First-principles data

compound & space group & observed & theory & calculated band gap [eV] \\
\hline
Mg5VO6 & P-3m1 & - & r²SCAN & 1.99 \\
B$_3$AsP$_2$ & No. 44 & - & HSE & 1.83 \\
Ag3Sn5Bi2 & P4/mmm & - & r2SCAN+rVV10 & 0.00 \\
CaHg3As6O18Br2 & P1 & - & r2SCAN+rVV10 & 1.97 \\
PbOs$_2$O$_6$ & No. 123 & - & HSE & 1.61 \\
Sc$_2$CHF & No. 166 & - & HSE & 0.90 \\
GeSeS$_2$ & No. 19 & - & HSE06 with spin-orbit coupling & 2.42 \\
ScMg$_2$Si$_2$ & No. 127 & - & r²SCAN & 0.00 \\
BiAl3Te3 & No. 20 & - & HSE & 1.73 \\
PtGaO$_2$ & No. 166 & - & r²SCAN & 0.00 \\
Th$_5$CdAs$_2$Se$_2$ & No. 166 & - & HSE & 0.00 \\
Ni2SnRuO6 & No. 5 & - & r2SCAN+U+rVV10 & 0.62 \\
CsMnTe$_2$ & No. 119 & - & HSE & 0.00 \\
Cs$_2$NaInCl$_6$ & No. 225 & optical gap = 4.9 eV (powder, UV-vis absorption) & HSEsol & 4.58 \\
Mg$_2$BeB$_2$C$_3$ & No. 38 & - & r2SCAN+rVV10 & 0.00 \\
Eu$_3$Cu$_2$Se$_4$ & No. 12 & - & r²SCAN & 0.00 \\
CaSiN$_2$ & No. 122 & CaSiN2 (Pbca): optical gap = 4.5 eV (at an unstated temperature, by diffuse reflectance) & HSE & 5.41 \\
Gd$_3$Ga$_5$O$_{12}$ & No. 230 & band gap = 5.66 eV (single crystal, spectroscopic ellipsometry and transmittance) & HSE & 5.17 \\
Cu$_2$CoSe$_3$ & No. 194 & - & HSE06+D3 & 0.00 \\
In4AlN5 & P21 & - & r²SCAN & 0.82 \\
CuZnAuS$_2$ & No. 160 & - & HSE & 0.76 \\
HgZnSe$_2$ & No. 160 & - & HSE & 0.76 \\
Fe$_3$Au & No. 223 & - & r²SCAN & 0.00 \\
Hf$_3$NbC$_4$ & No. 166 & - & r²SCAN & 0.00 \\